Calculations on TaAl (P213, no. 198) (on the lattice of TaSn) with HSE06 yield a calculated band gap of 0.00 eV. As measured, unstrained TaAl (phase not stated) has a band gap of 0 eV (metallic, no gap). Calculations on ZrS2 (P63mc, no. 186) (on the lattice of VS2) with r²SCAN+rVV10 yield a calculated band gap of 0.00 eV. In the lab, unstrained ZrS2 (P-3m1) shows a band gap of 1.82 eV. Calculations on Ir2SnPb3 (Pn-3m, no. 224) (+3% shear strain between [001] and [110]) with HSE06 yield a calculated band gap of 0.00 eV. Calculations on Ti3NiCu8 (P-3m1, no. 164) with LDA yield a calculated band gap of 0.00 eV. Calculations on TiCu2 (Cmcm, no. 63) with optPBE-vdW yield a calculated band gap of 0.00 eV. Calculations on NiPtSn2 (P-3m1, no. 164) with r²SCAN-L yield a calculated band gap of 0.00 eV. With optPBE-vdW, we obtain for ordered In0.2Ga0.6Al0.2P (R3m, no. 160) a calculated band gap of 0.90 eV. Calculations on MgZnPbSnSe4 (P2/m, no. 10) with HSE06 yield a calculated band gap of 0.00 eV. With HSE06, we obtain for LaY2TiO (P4/mmm) a calculated band gap of 0.00 eV. With HSE06, we obtain for ZnTeO4 (P2/c, no. 13) (remark: doubtful: two programs disagree under PBEsol) a calculated band gap of 2.92 eV. Calculations on InAlP2 (R3m) (+2% biaxial strain in the (11-20) plane) with GW (G0W0 from HSE06) yield a calculated band gap of 2.01 eV. In experiments on In0.5Al0.5P (zincblende random alloy, F-43m), the smallest direct gap is 2.6 eV (film, low-temperature optical absorption). Calculations on GaSb (P42/mnm, no. 136) with GW (G0W0 from HSE06) yield a calculated band gap of 0.75 eV. As measured, GaSb (F-43m) has a band gap of 0.67 eV.